Calculated properties

nickel cobalt germanide Ni2CoGe (F-43m, no. 216)
functional: GGA-PBEsol
formation energy per atom: -0.18 eV atom⁻¹

Hf4Ga2GeC (P-3m1, no. 164), lattice fixed to that of Ti4Ga2GeC
functional: r²SCAN
⟨d_NN⟩: 2.521 Å
mean first-shell distance at the Hf site: 2.734 Å

YScTi2V2Ir4 (C222), -3% biaxial strain in the (001) plane
functional: GGA-PBEsol
N(E) within ~0.2 eV of E_F: 0.660 states/eV per atom
strain energy: 25.32 meV atom⁻¹
mean in-plane stress σ_∥ (positive = tensile): -7.618 GPa

In2GaPBi2 (I-4m2, no. 119)
functional: GGA-PBEsol
N(E) within ~0.2 eV of E_F: 0.089 states/eV per atom
isotropic shear modulus μ (Hill approximation): 19.29 GPa
Young's modulus (Voigt–Reuss–Hill average): 50.71 GPa
elastic modulus C11: 73.24 GPa
elastic modulus C12: 27.81 GPa
elastic modulus C13: 35.83 GPa

TaRu (P4/mmm), +1% biaxial strain in the (100) plane
functional: TM
average volume per atom: 15.8 Å3/atom
observed: unstrained TaRu (P4/mmm): volume = 15.96 Å³/atom (diffraction)

CaHgPH (P63mc, no. 186)
functional: SevenNet-l3i5 (machine-learned potential)
average volume per atom: 19.0 Å3/atom

Mo4GaGeC2 (P-6m2, no. 187)
functional: MACE-MPA-0 (machine-learned potential)
remark: without LO-TO splitting
highest Γ-point phonon frequency: 382 1/cm

Mg2HgZnSeTe3 (P1, no. 1)
functional: vdW-DF-C09
direction-averaged hole mass m_h (harmonic mean): 0.253 m0